Computed values

Task: estimate the HISS+SOC result for TaN [P6_3/mmc].
Answer: volume 10.5 Å³ per atom
Measurements on it find a volume of 9.89 Å³/atom (diffraction).

Task: estimate the DFT-PBEsol result for Rh3Ta [P6_3/mmc].
Answer: volume 14.2 Å³ per atom
Experiment gives Rh3Ta (Pm-3m) a volume of 14.38 Å³/atom (diffraction).

Task: estimate the DFT-HSE06 result for SnCu4Pd [F-43m].
Answer: volume 14.0 Å³ per atom

Q: What does rVV10 give for CaMgIn2I6 [Pm]?
A: The volume is 39.3 Å³ per atom.

Q: What does r2SCAN+D3(BJ) give for YZn2SbO6 [R3]?
A: The volume is 11.8 Å³ per atom.

Q: What does DFT-PBEsol give for AuPO4 [I-4]?
A: The volume is 12.5 Å³ per atom.

Task: estimate the DFT-r2SCAN result for CoSnSi [F-43m].
Answer: volume 15.9 Å³ per atom

Q: What does DFT-r2SCAN give for PdPt2Y [P4/mmm]?
A: The volume is 17.2 Å³ per atom.

Task: estimate the mBEEF result for Be4Se3O [P-43m].
Answer: volume 14.0 Å³ per atom

Q: What does mBEEF give for ZnSnN2 [R-3m]?
A: The volume is 11.2 Å³ per atom.

Task: estimate the DFT-PBEsol result for RhMoNbTa [F-43m].
Answer: volume 15.9 Å³ per atom

Task: estimate the DFT-PBEsol result for In2NiRh [P4/mmm].
Answer: volume 15.7 Å³ per atom